Q: What does DFT-LDA give for ZrSSe in P3m1?
A: The mean atomic volume is 22.4 A^3/atom.

Task: estimate the rigid-ion Morse (force field) result for ordered Mg0.5Zn0.5Sn0.5Ge0.5O3 in R3.
Answer: mean atomic volume 10.6 A^3/atom

Q: What does rigid-ion Morse (force field) give for SnSrO3 in Imma?
A: The mean atomic volume is 13.4 A^3/atom.
In experiments on SnSrO3 (Pnma), the volume is 13.13 Å³/atom (diffraction).

Q: What does PET-OMat-S (machine-learned potential) give for PbSn3Se2S2 in P4/mmm?
A: The mean atomic volume is 27.0 A^3/atom.

Task: estimate the DFT (PBEsol) result for BiSnCu2 in P-6m2.
Answer: mean atomic volume 19.7 A^3/atom

Task: estimate the MACE-MPA-0 (machine-learned potential) result for Tl4BrCl3 in Pm-3m.
Answer: mean atomic volume 36.0 A^3/atom

Task: estimate the DFT (r2SCAN) result for ordered Ta0.5Nb0.5As0.5P0.5 in Imm2.
Answer: mean atomic volume 16.6 A^3/atom

Task: estimate the SevenNet-l3i5 (machine-learned potential) result for Al5GaSb6 in Cm.
Answer: mean atomic volume 30.2 A^3/atom

Task: estimate the DFT (PBEsol) result for Bi3Pd2Pt in R-3c.
Answer: mean atomic volume 22.3 A^3/atom

Task: estimate the DFT-LDA result for TaNbN2 in C2.
Answer: mean atomic volume 10.5 A^3/atom

Task: estimate the DFT (PBEsol) result for Fe2RbAs2 in I4/mmm.
Answer: mean atomic volume 19.8 A^3/atom

Q: What does DFT (PBEsol) give for EuCl2 in Fm-3m?
A: The mean atomic volume is 26.5 A^3/atom.

Q: What does MACE-MPA-0 (machine-learned potential) give for orthorhombic ZnGeN2 in Pna21?
A: The mean atomic volume is 11.8 A^3/atom.
In experiments on it, the volume is 11.40 Å³/atom (diffraction).

Q: What does PET-OMat-S (machine-learned potential) give for Pd2CaGe2 in I4/mmm?
A: The mean atomic volume is 19.3 A^3/atom.

Q: What does DFT (PBEsol) give for YSc2N3 in Immm?
A: The mean atomic volume is 12.2 A^3/atom.

Q: What does PET-OMat-S (machine-learned potential) give for anti-CdI2-type Ta2C?
A: The mean atomic volume is 13.9 A^3/atom.
In the lab, Ta2C (P-3m1) shows a volume of 13.77 Å³/atom (293 K, diffraction).

Q: What does PET-MAD-S 1.6 (machine-learned potential) give for L12 SnPd3 in Pm-3m?
A: The mean atomic volume is 16.1 A^3/atom.
Measurements on it find a volume of 15.71 Å³/atom (diffraction).

Q: What does MACE-MPA-0 (machine-learned potential) give for SnGe2N4 in I-42d?
A: The mean atomic volume is 12.9 A^3/atom.

Q: What does PET-MAD-S 1.6 (machine-learned potential) give for ZrNbB4 in Pmmm?
A: The mean atomic volume is 9.8 A^3/atom.

Task: estimate the DFT (r2SCAN) result for ordered Al0.75In0.25N in P-43m.
Answer: mean atomic volume 11.6 A^3/atom

Task: estimate the CHGNet 0.3.0 (machine-learned potential) result for CsNdTe2 in R-3m (remark: not the ground state).
Answer: mean atomic volume 43.1 A^3/atom
In experiments on it, the volume is 40.78 Å³/atom (diffraction).

Task: estimate the DFT (PBEsol) result for La4HfTi3O14 in R-3m.
Answer: mean atomic volume 13.0 A^3/atom

Q: What does PBE+D3(BJ) give for A7 Sb?
A: The mean atomic volume is 30.3 A^3/atom.
Measurements on it find a volume of 29.99 Å³/atom (78 K, diffraction).

Q: What does DFT (PBEsol) give for Sn2GeSi9 in P31m?
A: The mean atomic volume is 22.3 A^3/atom.

Q: What does DFT (PBE) give for PtIrSi2 in P21/m?
A: The mean atomic volume is 14.9 A^3/atom.

Task: estimate the PBE+D3(BJ) result for MnBiSbTe4 in R3m.
Answer: mean atomic volume 29.8 A^3/atom

Task: estimate the DFT-LDA result for PbZr3Ba4O12 in Im-3m.
Answer: mean atomic volume 14.6 A^3/atom

Q: What does DFT (PBE) give for Sn2GeCSi4O16 in C2?
A: The mean atomic volume is 14.7 A^3/atom.

Q: What does DFT (PBEsol) give for ordered Mg0.5Cd0.5 in Amm2?
A: The mean atomic volume is 20.6 A^3/atom.
When Mg0.5Cd0.5 (Pmma) is measured, the volume is 21.31 Å³/atom (diffraction).

Q: What does PBE+D3(BJ) give for AlGaCl6 in C2?
A: The mean atomic volume is 22.8 A^3/atom.

Q: What does DFT-LDA give for ordered Sn0.25Ge0.25Si0.5O2 in C2?
A: The mean atomic volume is 12.8 A^3/atom.

Task: estimate the DFT (PBEsol) result for Li2Ga2SeS3 in Cm.
Answer: mean atomic volume 20.6 A^3/atom